We ran DFT-r2SCAN on BaSnO3 (P63/mmc) and found that its cell volume per atom is 14.7 Å3/atom. Experiment gives BaSnO3 (Pm-3m) a volume of 13.87 Å³/atom (diffraction).
We ran DFT-PBE on Ca5As3H (P63/mcm) (-1% biaxial strain in the (0001) plane) and found that its cell volume per atom is 22.9 Å3/atom.
We ran rSCAN on TiO2 (P6222, No. 180) and found that its cell volume per atom is 19.7 Å3/atom. In experiments on TiO2 (P42/mnm), the volume is 10.38 Å³/atom (diffraction).
When TaNbCo6 (P-6m2, No. 187) (+3.6% uniaxial strain along [1-100]) is calculated with DFT-PBEsol, the cell volume per atom is 11.7 Å3/atom.
When HfZrSiGe (Pm, No. 6) is calculated with DFT-r2SCAN, the cell volume per atom is 17.8 Å3/atom.
We ran DFT-PBEsol on body-centered cubic Nb (at 16 GPa) and found that its cell volume per atom is 16.2 Å3/atom. As measured, Nb (Im-3m) at ambient pressure has a volume of 18.56 Å³/atom (diffraction).
We ran WC on Cs2PdF6 (Fm-3m, No. 225) (+2% uniaxial strain along [111]) and found that its cell volume per atom is 18.9 Å3/atom. When unstrained Cs2PdF6 (Fm-3m) is measured, the volume is 20.25 Å³/atom (diffraction).
When SrInBi (P63/mmc, No. 194) is calculated with DFT-PBE, the cell volume per atom is 34.1 Å3/atom.
When MgAgAs-type ScAuSn is calculated with DFT-PBEsol, the cell volume per atom is 22.1 Å3/atom. When ScAuSn (F-43m) is measured, the volume is 22.04 Å³/atom (diffraction).
We ran DFT-PBEsol on A15 V3Si (Pm-3n) (+2% biaxial strain in the (001) plane) and found that its cell volume per atom is 12.8 Å3/atom. When unstrained V3Si (Pm-3n) is measured, the volume is 13.30 Å³/atom (diffraction).
When HfGeSi2O8 (C2/m, No. 12) is calculated with PET-MAD-S 1.6 (machine-learned potential), the cell volume per atom is 9.3 Å3/atom.
We ran DFT-PBE on Ba2ZrPbO6 (P4/mmm, No. 123) and found that its cell volume per atom is 15.6 Å3/atom.
When Pt3PdSi4 (Pm, No. 6) (+0.75% biaxial strain in the (010) plane) is calculated with DFT-PBE, the cell volume per atom is 15.5 Å3/atom.
We ran DFT-r2SCAN on GaB5As6 (Pmm2, No. 25) (-3% uniaxial strain along [001]) and found that its cell volume per atom is 14.8 Å3/atom.
When orthorhombic perovskite CaTiO3 (-1% biaxial strain in the (001) plane) is calculated with rigid-ion Morse (force field), the cell volume per atom is 11.1 Å3/atom. In experiments on unstrained CaTiO3 (Pnma), the volume is 11.17 Å³/atom (diffraction).
We ran PET-OMAD-S (machine-learned potential) on MgZnO2 (R-3m, No. 166) (-1.6% biaxial strain in the (0001) plane) and found that its cell volume per atom is 9.3 Å3/atom.
When NbTiN2 (P4/mmm, No. 123) is calculated with rev-vdW-DF2, the cell volume per atom is 10.2 Å3/atom.
We ran MACE-MPA-0 (machine-learned potential) on Ti3Mo3Co7 (R3m, No. 160) and found that its cell volume per atom is 12.9 Å3/atom.
When VHf2TaO8 (Cmm2, No. 35) is calculated with DFT-PBEsol, the cell volume per atom is 11.6 Å3/atom.
When H4NBr phase IV is calculated with DFT (LDA), the cell volume per atom is 9.7 Å3/atom. As measured, H4NBr (P-43m) has a volume of 10.67 Å³/atom (diffraction).
We ran LAK on HfPb4Ge5 (I-4, No. 82) and found that its cell volume per atom is 33.7 Å3/atom.
When Be3ZnO4 (I-42m) (+1.5% biaxial strain in the (001) plane) is calculated with DFT-PBEsol, the cell volume per atom is 8.1 Å3/atom.
We ran PET-OMat-S (machine-learned potential) on cubic perovskite SrIrO3 and found that its cell volume per atom is 12.9 Å3/atom.
When Ag2PdO2 (Immm) (at 4 GPa) is calculated with DFT-PBE, the cell volume per atom is 13.6 Å3/atom. In experiments on Ag2PdO2 (Immm) at ambient pressure, the volume is 13.56 Å³/atom (diffraction).